First-principles data

PBE+D3 run on Ga2ZnS4, substitutional Cu impurity at the Zn site in a sheet, substituted fraction x = 1/4 (remark: doubtful: the moment doesn't fit the electron count, so bands are partly filled on this k-mesh) finished: computed largest energy gap near the Fermi level = 0.894 eV, computed energy gap between occupied and unoccupied states = 0.000 eV
r2SCAN run on Cu3In2ScO6 (C2/m, no. 12), (010) facet, thickness t = 14.8 Å finished: mean NN distance = 1.898 Å, slab thickness between the outermost nuclei = 12.99 Å, shortest interatomic contact = 1.806 Å
PBE+D3(BJ) run on InGa2As2Bi (P3m1, no. 156) finished: electronic density of states near the Fermi level (within about 0.2 eV) = 0.195 states/eV per atom
PBE run on orthorhombic PtSi (Pnma, no. 62) finished: mean atomic volume = 15.4 Å3/atom; vs lab value: volume = 14.95 Å³/atom (diffraction)
LDA run on Al6TeSe3S2, 2D slab (remark: doubtful) finished: ionization potential = 6.11 eV
r2SCAN run on ZnMgY4S8 (F-43m, no. 216) (remark: doubtful: it includes the strain energy of another functional's geometry) finished: formation energy referenced to the Fd-3m phases of Y2ZnS4 and Y2MgS4 = 1.395 meV per atom
PBE run on GaAlAsSb (R3m), (11-20) surface, 4.2 Å film finished: mean NN distance = 2.491 Å, slab thickness between the outermost nuclei = 2.943 Å, shortest interatomic contact = 2.433 Å
PBE+D3(BJ) run on Ti3ZrHf4S16 (P-3m1, no. 164) finished: bulk modulus K = 41 GPa
PET-OMAD-S (machine-learned potential) run on PbGe (F-43m), (110) surface, 9.1 Å film finished: surface formation energy = 0.59 J/m2
SevenNet-l3i5 (machine-learned potential) run on Zr6CN3 (R3, no. 146), substitutional B impurity at the N site (site 1 of 3), substituted fraction x = 1/9 finished: substitution energy = 2.26 eV
PET-MAD-S 1.6 (machine-learned potential) run on Mo2C (P-3m1, no. 164) finished: mean atomic volume = 12.6 Å3/atom
PET-MAD-S 1.6+D3(BJ) (machine-learned potential) run on MoSeS (Pm, no. 6), 2D slab, 2L finished: energy of cleavage = 0.48 J/m2
WC run on Al2Ga4InSb7 (Cm, no. 8), neutral vacancy on the Sb sublattice (site 7 of 7), 42-atom supercell, referenced to the pure elements (remark: doubtful: it includes the strain energy of another functional's geometry) finished: defect formation enthalpy ΔH_f = 2.54 eV
HSE06@PBE run on 4H-ZnS (P63mc), (11-20) surface, 3.8 Å film finished: ionization potential = 7.08 eV; vs lab value: ZnS (phase not stated): ionisation energy = 7.5 eV (photothreshold)
EAM (force field) run on AlAg (R-3m, no. 166) (remark: doubtful: it relaxed to a cell whose proportions differ from the given one's by over 8%) finished: mean atomic volume = 16.6 Å3/atom
WC run on VNbN2 (P3m1, no. 156), (11-20) facet, thickness t = 4.7 Å finished: workfunction = 3.47 eV
PBE run on MoNiP2 (P6_3/mmc, no. 194), (10-10) facet, thickness t = 8.7 Å finished: mean NN distance = 2.317 Å, slab thickness between the outermost nuclei = 7.821 Å, shortest interatomic contact = 2.226 Å
PET-OMAD-S (machine-learned potential) run on ScAlN2 (P3m1), (11-20) surface, 8.3 Å film finished: surface formation energy = 1.52 J/m2
PBEsol run on MnKCsH6 (F-43m, no. 216), substitutional Cr impurity at the Mn site, substituted fraction x = 1/4 finished: lattice parameter a = 8.524 Å, mean distance between the dopant and its 6 nearest neighbours = 1.693 Å, volume change per atom = 0.122 %
PBEsol run on TiZrHfN3 (P3m1, no. 156), neutral antisite Hf on the Ti sublattice, 24-atom simulation cell finished: electronic density of states near the Fermi level (within about 0.4 eV) = 0.328 states/eV per atom
PET-OMat-S (machine-learned potential) run on NiPdSi2 (Pmc2_1, no. 26), (010) facet, thickness t = 11.7 Å finished: surface formation energy = 1.52 J/m2
r2SCAN run on Al2InN3 (P3m1, no. 156), (11-20) facet, thickness t = 4.9 Å finished: ionization potential = 5.11 eV
MACE-MPA-0 (machine-learned potential) run on HgBa (Pm-3m, no. 221), (110) facet, thickness t = 8.7 Å finished: surface formation energy = 0.33 J/m2
PBEsol run on ordered Al0.75Ga0.25P (Cm, no. 8), (010) facet, thickness t = 3.9 Å finished: ionization potential = 5.95 eV